We ran rVV10 on TiMnTe4 [No. 164] (pressurized to 0.5 GPa) and found that its V/N is 26.9 Å³ per atom.

When RaPbSO6 [No. 149] is calculated with PET-MAD-S 1.6 (machine-learned potential), the V/N is 15.1 Å³ per atom.

We ran DFT-r2SCAN on magnesium chloride (MgCl2) [No. 136] and found that its V/N is 21.7 Å³ per atom. As measured, MgCl2 (P-3m1) has a volume of 22.68 Å³/atom (diffraction).

We ran DFT-r2SCAN on LaYMn2Ru2P4 [No. 21] and found that its V/N is 15.8 Å³ per atom.

We ran SevenNet-l3i5 (machine-learned potential) on Ti2FeIr2PdAl2 [No. 115] (-1% (001) biaxial strain) and found that its V/N is 14.2 Å³ per atom.

We ran rigid-ion Morse (force field) on Mg6ZnO7 [R-3m] (at 4 GPa) and found that its V/N is 9.3 Å³ per atom.

We ran DFT-r2SCAN on NbGaF6 [No. 149] (+0.8% (0001) biaxial strain) (remark: doubtful: it relaxed to a cell whose proportions differ from the given one's by over 8%) and found that its V/N is 17.8 Å³ per atom.

When Cd4SnS5 [No. 139] (pressurized to 0.5 GPa) is calculated with AM05, the V/N is 20.5 Å³ per atom.

We ran DFT-r2SCAN on Ba2TaSnO6 [No. 123] (pressurized to 8 GPa) and found that its V/N is 13.6 Å³ per atom.

When TlGaSSe [No. 160] is calculated with HSE06+D3(BJ), the V/N is 24.5 Å³ per atom.

When Hf3WC4 [No. 221] is calculated with GAM, the V/N is 11.6 Å³ per atom.

When Cu2CdSiSe2Te2 [C2] is calculated with DFT-HSE06, the V/N is 25.4 Å³ per atom.

When Ca2Pd3In [R-3m] is calculated with MACE-MPA-0 (machine-learned potential), the V/N is 20.8 Å³ per atom.

When PtZn2Al [No. 194] is calculated with PET-OMat-S (machine-learned potential), the V/N is 15.9 Å³ per atom.

We ran AM05 on TaNb2N [No. 65] and found that its V/N is 14.7 Å³ per atom.

When Rh5Al [No. 123] is calculated with DFT (LDA), the V/N is 13.2 Å³ per atom.

When AlTeSe [No. 1] is calculated with DFT-PBEsol, the V/N is 24.1 Å³ per atom.

When manganese diphosphide (MnP2) [No. 191] is calculated with DFT (LDA) (remark: not the ground state; doubtful: it relaxed to a cell whose proportions differ from the given one's by over 8%), the V/N is 12.3 Å³ per atom.

We ran Tersoff (force field) on cubic gallium arsenide (+2% (110) biaxial strain) and found that its V/N is 23.2 Å³ per atom. As measured, unstrained GaAs (F-43m) has a volume of 22.59 Å³/atom (diffraction).

We ran DFT-r2SCAN on TiTaCo2Si2 [No. 38] (-1.2% (010) biaxial strain) and found that its V/N is 12.9 Å³ per atom.

When titanite-type CaSi2O5 [C2/c] is calculated with r2SCAN+D3(BJ)-ATM, the V/N is 10.0 Å³ per atom. Experimentally, it has a volume of 10.00 Å³/atom (diffraction).

When tetragonal WO3 [P4/ncc] (+1% biaxial strain in the (001) plane) is calculated with DFT-PBEsol, the V/N is 13.8 Å³ per atom. In the lab, unstrained WO3 (P4/ncc) shows a volume of 13.74 Å³/atom (diffraction).

When Y3GeTe2 [No. 12] is calculated with DFT-r2SCAN, the V/N is 28.2 Å³ per atom.

When TiNiIn5 [No. 123] is calculated with DFT-HSE06, the V/N is 20.3 Å³ per atom.

When SrCaMgSe3 [No. 15] is calculated with DFT-PBEsol, the V/N is 25.2 Å³ per atom.

We ran DFT-r2SCAN on Co4As3PSeS3 [No. 146] and found that its V/N is 14.4 Å³ per atom.

When CdAl4P4Te [R3m] (-1% uniaxial strain along [11-20]) is calculated with HISS, the V/N is 22.4 Å³ per atom.

We ran optB88-vdW on PdSe2Br6 [No. 2] (pressurized to 4 GPa) (remark: doubtful: it relaxed to a cell whose proportions differ from the given one's by over 8%) and found that its V/N is 25.1 Å³ per atom.

We ran DFT-PBEsol on VTi2SiC4 [No. 156] (uniaxial strain ε = -0.5% along [11-20]) and found that its V/N is 11.7 Å³ per atom.

When Bi2Te2S [No. 12] is calculated with optB86b-vdW, the V/N is 31.6 Å³ per atom. In experiments on Bi2Te2S (R-3m), the volume is 32.29 Å³/atom (diffraction).

We ran DFT-r2SCAN on Ir4Mg3In5 [No. 215] and found that its V/N is 20.7 Å³ per atom.

We ran MACE-MPA-0 (machine-learned potential) on MgZn2O3 [No. 71] and found that its V/N is 10.0 Å³ per atom.